compound & space group & system & theory & mean atomic volume [Å³ per atom] & measured \\
\hline
Al$_{3}$CuRu$_{4}$ & #123 & - & PBEsol & 13.0 & - \\
Fe2Si & P-3m1 & - & LDA & 10.1 & - \\
calcium disulfate & #2 & - & SevenNet-l3i5 (machine-learned potential) & 17.5 & - \\
Nb4Mo8IrRh3 & Cm & -3% biaxial strain in the (001) plane & SevenNet-0 (machine-learned potential) & 15.7 & - \\
CaLaFe4Pb4 & P4/mmm & - & PBEsol & 22.0 & - \\
BFeNi$_{2}$ & #62 & (001) in-plane biaxial strain of +1% & SevenNet-0 (machine-learned potential) & 9.7 & - \\
Au$_{2}$LaMgZn$_{2}$ & #12 & - & SevenNet-l3i5 (machine-learned potential) & 21.1 & - \\
Sn3GeO4 & P2/c & - & PBEsol & 16.8 & - \\
BaVAsO6 & P312 & - & r2SCAN & 13.8 & - \\
Fe2CoNi4 & Imm2 & - & PBEsol & 10.6 & - \\
zinc blende cadmium(II) selenide & #216 & - & PET-OMAD-S (machine-learned potential) & 28.1 & CdSe (P63mc): volume 28.05 Å³/atom (diffraction) \\
ordered Mg$_{0.4}$Zn$_{0.6}$O & #44 & - & r2SCAN & 11.8 & - \\
MgZnZr & #129 & - & r2SCAN & 19.5 & - \\
trigonal barium silicide & - & +1.6% [11-20] uniaxial strain & r2SCAN & 25.7 & unstrained BaSi2 (P-3m1): volume 25.20 Å³/atom (diffraction) \\
C$_{3}$H$_{3}$IO$_{2}$ & #64 & P = 0.5 GPa & r²SCAN+D3(BJ) & 12.8 & C3H3IO2 (Cmce) at ambient pressure: volume 13.97 Å³/atom (213 K, diffraction) \\
ε-molybdic anhydride & - & (001) in-plane biaxial strain of -0.5% & rev-vdW-DF2 & 12.7 & unstrained MoO3 (Pnma): volume 12.69 Å³/atom (diffraction) \\
Cd$_{2}$SSnTe$_{2}$ & #12 & - & MACE-MPA-0 (machine-learned potential) & 27.8 & - \\
Cd$_{2}$Pb$_{2}$Se$_{5}$Sn & #160 & R3m-type order, 25% pairs of dissimilar atoms & r2SCAN & 26.3 & - \\
C$_{5}$Ge$_{3}$Si$_{4}$ & #156 & - & r2SCAN & 12.7 & - \\
ordered Sn$_{0.6}$Si$_{0.1}$Ge$_{0.3}$ & #44 & P = 2 GPa & GFN1-xTB (tight binding) & 28.3 & - \\
Co2PdPtNi5 & P-1 & P-1 order with 100% unlike pairs & PET-OMat-S (machine-learned potential) & 11.9 & - \\
Pr$_{2}$S$_{2}$Te & #139 & - & PBEsol & 26.7 & - \\
Au$_{5}$InPd$_{6}$ & #10 & - & r2SCAN & 16.4 & - \\
Ba3Sn2O7 & Cmmm & -2.4% biaxial strain in the (100) plane & PBEsol & 15.0 & - \\